- Pb2RuSnO6 in I4/m: SevenNet-0 (machine-learned potential) lowest optical phonon at the zone centre (negative if imaginary) -109.2 cm⁻¹
- MgAl in R-3m, uniaxial strain ε = -2% along [1-100]: GGA-PBEsol lowest optical phonon at the zone centre (negative if imaginary) 151.4 cm⁻¹
- delta-tungsten mononitride: MACE-MPA-0 (machine-learned potential) lowest optical phonon at the zone centre (negative if imaginary) 468.9 cm⁻¹
- YScIn2N4 in R-3m: GGA-PBEsol lowest optical phonon at the zone centre (negative if imaginary) 85.33 cm⁻¹, mean electronic relative permittivity 9.045, long-wavelength refractive index (mean over directions) 3.007, birefringence (extraordinary less ordinary index) -0.099
- WMnFe4 in P63mc: SevenNet-0 (machine-learned potential) lowest optical phonon at the zone centre (negative if imaginary) 72.90 cm⁻¹
- cesium hexafluorosilicate in Fm-3m, at 10 GPa: r²SCAN lowest optical phonon at the zone centre (negative if imaginary) 106.9 cm⁻¹
- ordered CdS0.5Se0.5 in Pmn21: GGA-PBEsol lowest optical phonon at the zone centre (negative if imaginary) 36.00 cm⁻¹
- Sb2STe2 in R3m, at 1.5 GPa: PET-OMat-S+D3(BJ) (machine-learned potential) lowest optical phonon at the zone centre (negative if imaginary) 61.67 cm⁻¹
- ordered Mo0.5W0.5S2 in P-6m2, +2% equibiaxial strain in (0001), other strain components zero: GFN1-xTB (tight binding) (remark: doubtful: it relaxed to a cell whose proportions differ from the given one's by over 8%) lowest optical phonon at the zone centre (negative if imaginary) 20.67 cm⁻¹
- InN in F-43m, +3% uniaxial strain along [110], other dimensions held: PET-OMat-S (machine-learned potential) lowest optical phonon at the zone centre (negative if imaginary) 407.8 cm⁻¹
- TlBiO3 in Pbcm: GGA-PBEsol lowest optical phonon at the zone centre (negative if imaginary) -170.8 cm⁻¹
- alpha-quartz silica in P3221: GGA-PBEsol lowest optical phonon at the zone centre (negative if imaginary) 121.5 cm⁻¹, mean electronic relative permittivity 2.481; vs lab value: electronic permittivity = 2.4 (α-quartz)
- ilmenite sodium antimonate, -1.2% equibiaxial strain in (0001): GGA-PBE lowest optical phonon at the zone centre (negative if imaginary) 148.3 cm⁻¹, mean electronic relative permittivity 3.259, long-wavelength refractive index (mean over directions) 1.805, birefringence (extraordinary less ordinary index) -0.225; vs lab value: unstrained NaSbO3 (R-3): refractive index = 1.75 (powder, commercial grade, about 95% pure), size of the birefringence = 0.21 (at 589 nm, optically negative, rotary compensator)
- Bi2S3, sheet: GGA-PBEsol lowest optical phonon at the zone centre (negative if imaginary) 33.73 cm⁻¹
- B1 strontium telluride, uniaxial strain ε = -1.2% along [001]: GGA-PBE lowest optical phonon at the zone centre (negative if imaginary) 108.8 cm⁻¹, mean electronic relative permittivity 5.971, long-wavelength refractive index (mean over directions) 2.444, birefringence (extraordinary less ordinary index) 0.009; vs lab value: unstrained SrTe (Fm-3m): refractive index = 2.367 (at 656 nm)
- ordered Hg0.5Zn0.5S0.5Te0.5 in P3m1, at 6 GPa: GGA-PBEsol lowest optical phonon at the zone centre (negative if imaginary) -39.03 cm⁻¹
- ordered Ga0.75Al0.25N in P-43m: GGA-PBEsol lowest optical phonon at the zone centre (negative if imaginary) 189.1 cm⁻¹, mean electronic relative permittivity 5.513, long-wavelength refractive index (mean over directions) 2.348, birefringence (extraordinary less ordinary index) 0.000
- ordered MoS1.75Se0.25 in P3m1: MACE-MPA-0+D3(BJ) (machine-learned potential) lowest optical phonon at the zone centre (negative if imaginary) 15.33 cm⁻¹
- rutile (titanium dioxide), +1% equibiaxial strain in (001): DFT-LDA lowest optical phonon at the zone centre (negative if imaginary) 89.76 cm⁻¹
- TiPtAl2 in Fm-3m: GGA-PBE lowest optical phonon at the zone centre (negative if imaginary) 135.7 cm⁻¹
- Sn2CGe in P-4m2: GGA-PBEsol lowest optical phonon at the zone centre (negative if imaginary) 69.20 cm⁻¹
- ordered AlAs0.5P0.5 in R3m, +1% equibiaxial strain in (11-20): GGA-PBEsol lowest optical phonon at the zone centre (negative if imaginary) 62.19 cm⁻¹, mean electronic relative permittivity 8.964, long-wavelength refractive index (mean over directions) 2.994
- fluorite-type cobalt disilicide in Fm-3m: DFT-LDA lowest optical phonon at the zone centre (negative if imaginary) 345.5 cm⁻¹
- Mg4SeTe3 in P3m1, +1.5% biaxial strain in the (0001) plane: GGA-PBE lowest optical phonon at the zone centre (negative if imaginary) 32.56 cm⁻¹, mean electronic relative permittivity 5.361
- ZrCl, sheet, +1.6% biaxial strain in its plane: DFT-LDA lowest optical phonon at the zone centre (negative if imaginary) 86.74 cm⁻¹
- PtSSe, 2D form: GFN1-xTB (tight binding) lowest optical phonon at the zone centre (negative if imaginary) 173.7 cm⁻¹
- L12 AuPd3 in Pm-3m: r²SCAN lowest optical phonon at the zone centre (negative if imaginary) 121.6 cm⁻¹
- ordered W0.5Mo0.5Se2, 2D form: PET-MAD-S 1.6 (machine-learned potential) lowest optical phonon at the zone centre (negative if imaginary) 101.5 cm⁻¹
- lead metastannate in P4mm: GGA-PBEsol lowest optical phonon at the zone centre (negative if imaginary) -63.25 cm⁻¹, mean electronic relative permittivity 5.922, long-wavelength refractive index (mean over directions) 2.433, birefringence (extraordinary less ordinary index) -0.083
- Mo2ZrN3 in P63/mmc: PET-MAD-S 1.6 (machine-learned potential) lowest optical phonon at the zone centre (negative if imaginary) 70.18 cm⁻¹
- TiRu2In in P4/mmm: PET-MAD-S 1.6 (machine-learned potential) lowest optical phonon at the zone centre (negative if imaginary) 120.8 cm⁻¹
- CdSiNSb in P3m1: MACE-MPA-0 (machine-learned potential) lowest optical phonon at the zone centre (negative if imaginary) 66.20 cm⁻¹